When a Co(0001) slab (P6/mmm) (film thickness 3.2 Å) is calculated with HISS (remark: doubtful: the cells may be in different spin or electronic states, so their differences needn't come from the stated change), the work function is 4.05 eV. When Co (hcp, P63/mmc) is measured, the work function is 5.1 eV ((0001) face, 300 K, photoemission). We ran DFT-HSE06 on a BaIr4Ge6(001) slab (I-42m) (film thickness 9.0 Å) and found that its work function is 4.12 eV. We ran HISS on a ZrGaSe(100) slab (P4/nmm) (film thickness 5.5 Å) and found that its work function is 3.97 eV. We ran DFT-PBEsol on a CaNi3Sb2(100) slab (C2/m) (film thickness 7.1 Å) and found that its work function is 4.09 eV. We ran DFT-HSE06 on a PtCu3(100) slab (I4/mmm) (film thickness 7.4 Å) and found that its work function is 4.83 eV. We ran DFT-HSE06 on a (001) film of CmAs (about 12 Å thick, with Y for the outermost Cm) and found that its work function is 4.10 eV. When a (11-20) film of Ba5Sr2 (about 10 Å thick ({110} on the underlying cubic axes), with La for the outermost Ba) is calculated with vdW-DF3-opt2, the work function is 3.02 eV. We ran DFT-PBEsol on a VTaNbC3(110) slab (I4mm) (film thickness 4.4 Å) and found that its work function is 3.57 eV. When the (100) surface of SrCuGaSi2 (I-4m2) (8.5 Å film) is calculated with mBEEF, the work function is 3.70 eV. When a WGe2(001) slab (Pnma) (film thickness 17.1 Å) is calculated with DFT-PBEsol, the work function is 4.14 eV. When a BaLa5Sb6(010) slab (C2/m) (film thickness 13.9 Å) is calculated with DFT-HSE06, the work function is 3.95 eV. We ran DFT-HSE06 on a La3Co2Ga3(010) slab (C2/m) (film thickness 10.9 Å) and found that its work function is 3.33 eV. We ran DFT-r2SCAN on an isolated sheet of KOsOCl4 and found that its work function is 6.83 eV. When an AuPb3(110) slab (I-42m) (film thickness 8.5 Å) is calculated with DFT-PBEsol, the work function is 3.73 eV. When the (110) surface of NiCuAl2 (Fm-3m) (4.1 Å film) is calculated with r2SCAN+rVV10 (remark: doubtful), the work function is 4.82 eV. We ran DFT-HSE06 on a B27-TiB(110) slab (film thickness 8.1 Å) and found that its work function is 3.83 eV. When a BaSrPtGe(11-20) slab (R3m) (film thickness 11.0 Å) is calculated with DFT-PBEsol, the work function is 2.87 eV. We ran SOGGA on an Y4BiTe3(100) slab (I4/mmm) (film thickness 15.3 Å) and found that its work function is 3.20 eV. When a Nb2Mo3(10-11) slab (R-3m) (film thickness 11.2 Å) is calculated with DFT-HSE06, the work function is 3.30 eV. When a Hf3C2(11-20) slab (R-3m) (film thickness 9.8 Å) is calculated with MS-PBEl, the work function is 3.09 eV. We ran DFT-HSE06 on a LaCuCoP2(100) slab (I-4m2) (film thickness 5.9 Å) (remark: doubtful) and found that its work function is 3.83 eV. We ran DFT-HSE06 on a Ta6NbCo6(10-11) slab (R-3m) (film thickness 4.2 Å) (remark: doubtful) and found that its work function is 4.17 eV. When an ordered Ta0.5Nb1.5CN(11-20) slab (P-6m2) (film thickness 6.0 Å) is calculated with mBEEF, the work function is 4.01 eV. We ran DFT-PBEsol on a Mg4In4Sn(001) slab (I4/mmm) (film thickness 6.6 Å) and found that its work function is 3.96 eV. When a Mg3La3Au2In(10-10) slab (P-62m) (film thickness 6.5 Å) is calculated with DFT-r2SCAN, the work function is 2.74 eV. We ran DFT-r2SCAN on the (100) surface of Al5PSb4 (I-4) (4.7 Å film) and found that its work function is 4.28 eV. We ran DFT-PBEsol on the (001) surface of MnAu2Ag6 (C2/m) (12.1 Å film) and found that its work function is 4.46 eV. We ran r2SCAN+rVV10 on the (110) surface of W3Mo2Ni (Amm2) (7.8 Å film) and found that its work function is 4.35 eV. When a NiAs-type NiS(10-10) slab (film thickness 11.8 Å) is calculated with DFT-PBEsol, the work function is 5.39 eV. When a Zr2RuZn(110) slab (P4/mmm) (film thickness 6.9 Å) is calculated with DFT-r2SCAN, the work function is 4.04 eV. When a slab model of the (111) surface of Ti3Ga (≈9-Å-thick layer) is calculated with DFT-PBEsol, the work function is 4.36 eV. We ran HSE12 on a Ta2RuFe3(10-10) slab (P6_3/mmc) (film thickness 12.4 Å) (remark: doubtful) and found that its work function is 4.21 eV.